Simulation summary

K7Cu3O8 (P-1) by r²SCAN -> volume 17 Å³ per atom
Co1 Ga3 (Cmcm, #63) by r²SCAN -> volume 14 Å³ per atom; vs experiment: Co1 Ga3 (P42/mnm): volume = 15.33 Å³/atom (diffraction)
Cu1 O4 W1 (P-1, #2) by r2SCAN+U -> volume 12 Å³ per atom; vs experiment: volume = 11.10 Å³/atom (diffraction)
Ir3 La6 Pd1 (P21/m, #11) by r²SCAN -> volume 29 Å³ per atom
Au1 Co1 Zr4 (P4/mcc, #124) by r²SCAN -> volume 20 Å³ per atom
As5 At1 Te7 (Cm, #8) by r2SCAN+rVV10 -> volume 30 Å³ per atom
La6 P2 Sb3 Se1 (C2/m, #12) by r2SCAN+rVV10 -> volume 31 Å³ per atom
Mg2In6Bi (C2/m) by r²SCAN -> volume 26 Å³ per atom
Th1 Zn4 (I4/mmm, #139) by r²SCAN -> volume 18 Å³ per atom; vs experiment: volume = 18.91 Å³/atom (diffraction)
Yb2CdSe4 (Fd-3m) by r2SCAN+rVV10 -> volume 28 Å³ per atom; vs experiment: volume = 27.36 Å³/atom (diffraction)
Cs4 Na1 Rb1 Sb2 (P-6m2, #187) by r2SCAN+rVV10 -> volume 48 Å³ per atom
O2 Sc1 Sn1 (R-3m, #166) by r²SCAN -> volume 15 Å³ per atom
H2 Hf1 O6 P2 (P-3, #147) by r2SCAN+rVV10 -> volume 12 Å³ per atom
Al1 La2 Pd4 Si3 (P-4m2, #115) by r²SCAN -> volume 19 Å³ per atom
Nb2Cu3Zn (P63/mmc) by r²SCAN -> volume 14 Å³ per atom
Cl6 Cs2 Cu2 Hg1 (C2/m, #12) by r2SCAN+rVV10 -> volume 28 Å³ per atom